With mBEEF, we obtain for HfAuCuIn (F-43m) (on the lattice of HfPdCuIn) an electronic density of states near the Fermi level (within about 0.2 eV) of 0.305 states/eV per atom and a mean Fermi velocity ⟨v_F⟩ of 7.534 10⁵ m/s.

With DFT-r2SCAN, we obtain for ZnMgCa (I4mm) a volume per atom of 24.0 Å³ per atom.

Calculations on BeCu2SnSe3S (P1) with DFT-r2SCAN yield an E_f of -0.52 eV per atom.

Calculations on NbW (Fd-3m) (-1% uniaxial strain along [001]) with DFT-HSE06 yield a calculated energy gap of 0.00 eV.

With DFT-HSE06, we obtain for AlIn3Sb2As2 (C2) (pressure: 1 GPa) a calculated energy gap of 0.88 eV.

With GAM, we obtain for Ca4BiTe2Br (I4/mmm) (remark: doubtful) an orientationally averaged effective hole mass (harmonic average) of 0.447 m_0.

Calculations on Ba2ErSbO6 (Fm-3m) with DFT-HSE06 yield a total magnetic moment per atom of 0.30 μB per atom.

With MACE-MPA-0 (machine-learned potential), we obtain for ZnPd2Zr3 (P4mm) a G_H of 37.03 GPa, an E_Hill of 101.0 GPa, a C11 of 174.4 GPa, a C12 of 90.63 GPa, a C13 of 114.0 GPa and a C33 of 132.8 GPa.

Calculations on Ag2MgSiSe4 (I-4) with r2SCAN+rVV10 yield an E_f of -0.60 eV per atom.

Calculations on Li2NaH3I2ClBr3 (P1) with DFT-PBEsol yield a mean electronic dielectric constant ε_∞ of 3.074 and a static refractive index n(0) averaged over directions of 1.753.

With GAM, we obtain for BiTlLi2O4 (I-42m) (remark: doubtful: it relaxed to a cell whose proportions differ from the given one's by over 8%) a conduction-band effective mass of 1.73 m_0.

With DFT-PBEsol, we obtain for TlK2RbCl4 (P2/m) a minimum optical phonon frequency ω_min at the Γ point (imaginary modes negative) of 36.40 cm-1, a mean electronic dielectric constant ε_∞ of 2.813 and a static refractive index n(0) averaged over directions of 1.677.

Calculations on Hf2Ru (I4/mmm) (on the lattice of Ti2Ru) with DFT-PBEsol yield a resistivity–mean free path product in the basal plane of 6.096 10⁻¹⁶ Ω m² and an out-of-plane (c-axis) ρλ product of 13.96 10⁻¹⁶ Ω m².

Calculations on Ni3Sb (P6_3/mmc) with DFT-r2SCAN yield a volume per atom of 12.6 Å³ per atom. When Ni3Sb (Pmmn) is measured, the volume is 13.02 Å³/atom (diffraction).

Calculations on Be3Cd2S3Se2 (R3m) with DFT-PBEsol (remark: doubtful) yield a mean electronic dielectric constant ε_∞ of 6.602 and a static refractive index n(0) averaged over directions of 2.569.

Calculations on Al3Cu3NbTa (P4mm) with PET-OMAD-S (machine-learned potential) (remark: without LO-TO splitting) yield a highest Γ-point phonon frequency of 344 cm-1.

With DFT (LDA), we obtain for Ca3Sb2S4Te2 (R-3m) a calculated direct gap E_g,dir of 0.989 eV.

With PET-OMat-S (machine-learned potential), we obtain for Be4CdSSe4 (I-4m2) a minimum optical phonon frequency ω_min at the Γ point (imaginary modes negative) of 50.65 cm-1.

With M06-SX, we obtain for ZnMg5O6 (R32) (-0.5% equibiaxial strain in (0001)) a calculated energy gap of 4.82 eV.

With DFT (LDA), we obtain for Al4MoTi3 (C2) (remark: doubtful: it includes the strain energy of another functional's geometry) an E_f of -0.29 eV per atom.

With DFT-r2SCAN, we obtain for MoRe2S5Se (Cm) a conduction-band effective mass of 0.81 m_0.

With MS-B86bl, we obtain for AgScSe2 (R3m) (ε_[0001] = -1.5%, uniaxial) a ΔE vs. the undeformed cell of 1.544 meV/atom and a σ (uniaxial, tension positive) of -1.297 GPa.

Calculations on ZnBe3Se4 (Amm2) with optB86b-vdW (remark: doubtful: it includes the strain energy of another functional's geometry) yield an E_f of -0.77 eV per atom.

Calculations on CrNb6 (C2/m) with DFT-r2SCAN (remark: without LO-TO splitting) yield a highest Γ-point phonon frequency of 231 cm-1.

With SOGGA, we obtain for Co2Fe3 (Fmmm) a volume per atom of 10.8 Å³ per atom.

Calculations on Zr8AlIn (P4/m) with DFT-PBEsol yield a volume per atom of 21.4 Å³ per atom.

Calculations on rock-salt BaTe with LDA (VWN) yield a calculated energy gap of 1.53 eV.

With vdW-DF3-opt2, we obtain for AlIn2P3 (P-3m1) an electronic density of states near the Fermi level (within about 0.2 eV) of 0.499 states/eV per atom.

With MACE-MPA-0 (machine-learned potential), we obtain for Au4Hf (I4/m) an E_f of -0.39 eV per atom.

With GFN1-xTB (tight binding), we obtain for ordered Sn0.125Si0.875 (R3) a volume per atom of 20.5 Å³ per atom.

Calculations on Al3GaSb3P (R3m) with DFT-PBEsol yield a Vickers hardness predicted by an empirical model of 4.922 GPa, a polycrystalline P-wave velocity of 4.908 km/s, a transverse sound velocity v_t of the polycrystalline aggregate of 2.764 km/s and a θ_D from elastic constants of 306.7 K.

Calculations on Ir9TiHf2 (P-3m1) with DFT-r2SCAN yield an E_f of -0.85 eV per atom.